Calculated properties

Zn2HgCdSe4 (P3m1, No. 156), [11-20], [1-100] shear strain component = +2.25%
functional: DD-PBE0
calculated band gap: 0.91 eV

L10 PdMn (P4/mmm, No. 123), under uniaxial strain of -2.25% in the [110] direction
functional: hybrid DFT (HSE06)
volume: 15.4 Å³ per atom
expt.: unstrained PdMn (P4/mmm): volume 14.84 Å³/atom (diffraction)

ReAlSi (P4/nmm)
functional: evGW0@r2SCAN
calculated smallest direct gap: 1.113 eV

Mn2InGa (P4/mmm)
functional: hybrid DFT (HSE06)
net moment: 2.10 μB per atom

ZnThN2 (Pmmn)
functional: DFT-PBEsol
hole mass (harmonic mean over directions): 1.485 m_e
shear modulus (Hill average): 47.54 GPa
Young's modulus (Hill average): 124.5 GPa
highest zone-centre vibration of the computed cell: 589.3 cm⁻¹
Poisson's ratio (Hill average): 0.310
longitudinal speed of sound in a polycrystal: 4.389 km/s

InGa3P2As2 (Pm)
functional: hybrid DFT (HSE06)
energy of formation: -0.41 eV per atom

Sc2PC (R-3m, No. 166)
functional: hybrid DFT (HSE06)
remark: without LO-TO splitting
top optical phonon: 557 cm⁻¹

AlInNa2Se4 (I-4, No. 82)
functional: r2SCAN+SOC
volume: 28.2 Å³ per atom

Zn4BeS3Te2 (R3m, No. 160)
functional: DFT (r2SCAN)
energy of formation: -0.71 eV per atom

ilmenite-type TiZnO3 (R-3, No. 148), (0001)-plane biaxial strain: -1.2%
functional: r2SCAN+D3(BJ)-ATM
energy relative to the unstrained cell: 4.035 meV/atom
mean in-plane stress, positive in tension: -5.304 GPa

Ca2HfTaN4 (P2/m)
functional: hybrid DFT (HSE06)
calculated band gap: 0.00 eV

Ti2HfTe6 (P-31m, No. 162), (0001)-plane biaxial strain: -2%
functional: rVV10
remark: without LO-TO splitting
top optical phonon: 239 cm⁻¹

Sn2Pd2SeS5 (Cm, No. 8)
functional: r2SCAN+rVV10
hole mass (harmonic mean over directions): 1.265 m_e
highest zone-centre vibration of the computed cell: 382.1 cm⁻¹
energy of mixing from PdSnSe3 and PdSnS3 in the C2/m structure: -0.503 meV/atom

Pb2CdSnS4 (R3m), on the lattice of Pb2CdSnSe4
functional: PBE0+SOC
remark: doubtful: a control may not isolate what it is meant to, or may not be quite as described
calculated band gap: 1.86 eV

InPd3 (Pm-3m, No. 221)
functional: DFT (r2SCAN)
remark: doubtful
mean Fermi velocity: 3.740 10⁵ m/s

La4Ag2O (I4/mmm)
functional: MACE-MPA-0 (machine-learned potential)
lowest optical phonon at the zone centre (negative if imaginary): 39.30 cm⁻¹

LuGeS (P4/nmm, No. 129)
functional: DFT (r2SCAN)
volume: 19.7 Å³ per atom

BaAl2Se2Te2 (Cccm)
functional: PET-OMAD-S (machine-learned potential)
bulk modulus: 24 GPa

tetragonal CdAg2I4 (I-42m, No. 121), (100)-plane biaxial strain: +1.2%
functional: HISS
remark: without LO-TO splitting
top optical phonon: 143 cm⁻¹

Ca5S4Se (C2/m, No. 12)
functional: DFT-PBEsol
transverse speed of sound in a polycrystal: 3.696 km/s
elastic Debye temperature: 428.8 K

Cu3GaS4 (I-42m)
functional: MACE-MPA-0 (machine-learned potential)
lowest optical phonon at the zone centre (negative if imaginary): 89.18 cm⁻¹

HgNiYGe2 (I-4m2, No. 119)
functional: r2SCAN-L
volume: 18.8 Å³ per atom

alpha-Sn, (110)-plane biaxial strain: -1%
functional: mBEEF
volume: 34.7 Å³ per atom
expt.: unstrained Sn (Fd-3m): volume 34.19 Å³/atom (diffraction)

ZnMgLi2As2 (P-4m2, No. 115)
functional: DFT-PBEsol
mean lattice thermal conductivity at 300 K: 5.117 W/(m K)
lattice thermal conductivity across the c axis at 300 K: 5.486 W/(m K)
lattice thermal conductivity along the c axis at 300 K: 4.379 W/(m K)
mean lattice thermal conductivity at 300 K with a single isotope of each element: 5.270 W/(m K)